Computed values

CdMg4S5 (space group No. 166)
functional: HSEsol
formation energy: -1.43 eV per atom

Gd4C2H2Se (space group No. 166)
functional: HSE
computed lowest direct bandgap: 0.79 eV
theoretical density: 7.75 g cm⁻³

As2P2Te (space group P212121)
functional: r²SCAN
V/N: 28.9 Å^3/atom

karrooite (Ti2MgO5) (space group No. 63)
functional: GGA-PBE
net spin moment: 0.00 μB/atom

TiSCl (space group No. 59)
functional: HSE06+D3
V/N: 20.0 Å^3/atom

Cr3Li2S6 (space group No. 12)
functional: GGA-PBE
net spin moment: 0.00 μB/atom

Th4AsP2 (space group No. 122)
functional: r²SCAN
formation energy: -1.25 eV per atom

Ir2Sc3 (space group No. 148)
functional: r²SCAN
theoretical density: 8.89 g cm⁻³
formation energy ΔE_cp relative to the most competing phases: 76 meV/atom
cohesive energy E_c: 6.15 eV per atom
electronic density of states at the Fermi level N(E_F): 0.50 per eV per atom

Ni8La2B2H (space group No. 35)
functional: r²SCAN
theoretical density: 8.13 g cm⁻³
cohesive energy E_c: 4.98 eV per atom
electronic density of states at the Fermi level N(E_F): 0.47 per eV per atom

VIn2AgS4 (space group No. 70), NM calculation
functional: r²SCAN+rVV10
V/N: 24.8 Å^3/atom

LiTi2Cl6 (space group C2)
functional: r²SCAN+U+rVV10
formation energy: -1.92 eV per atom

matlockite-type CaHCl
functional: G₀W₀@r²SCAN
minimum direct band gap E_g (G0W0 on r2SCAN): 6.40 eV
direct QP gap minus fundamental QP gap (G_0W_0 from r2SCAN): 0.00 eV

Mn3O4 (space group No. 63)
functional: r²SCAN+U
theoretical density: 5.40 g cm⁻³
formation energy ΔE_cp relative to the most competing phases: 83 meV/atom
electronic density of states at the Fermi level N(E_F): 0.05 per eV per atom
experiment: Mn3O4 (α, I41/amd): density = 4.72 g/cm³

MgAg4Al3 (space group Im-3m)
functional: r²SCAN
net spin moment: 0.00 μB/atom

NbCu2KSe4 (space group No. 40)
functional: r²SCAN
V/N: 26.2 Å^3/atom
experiment: volume = 25.42 Å³/atom (diffraction)

CrGe2O6 (space group No. 38)
functional: r²SCAN+U
formation energy: -1.95 eV per atom

Ga2BaSiSe6 (space group No. 1)
functional: GW (G₀W₀@r²SCAN)
computed band-gap energy: 3.56 eV
experiment: Ga2BaSiSe6 (alloy, R3): band gap = 2.88 eV

TaSiCl8 (space group No. 6)
functional: r²SCAN+rVV10
V/N: 26.1 Å^3/atom

Be4ZnO5 (space group No. 82)
functional: r²SCANh
computed band-gap energy: 6.71 eV

Fe2BiKO5 (space group No. 15)
functional: r²SCAN+U
computed lowest direct bandgap: 3.22 eV
experiment: Fe2BiKO5 (orthorhombic, brownmillerite family, Pna21): band gap = 1.59 eV (direct)

TlKH2S2 (space group No. 87)
functional: r²SCAN
formation energy: -0.60 eV per atom

LaReO8S (space group No. 119)
functional: r²SCAN
V/N: 16.8 Å^3/atom

WMnNiO6 (space group No. 102)
functional: r²SCAN+U
current spin polarization along the optimal direction: 0.0 %
maximum altermagnetic spin splitting: 0.00 eV
mean altermagnetic spin-splitting energy ⟨ΔE⟩: 0.000 eV
energy gain of the most stable altermagnetic configuration over the lowest non-altermagnetic one: -12.5 meV per magnetic atom

Ga8Pd9La2 (space group No. 166)
functional: r²SCAN
V/N: 17.0 Å^3/atom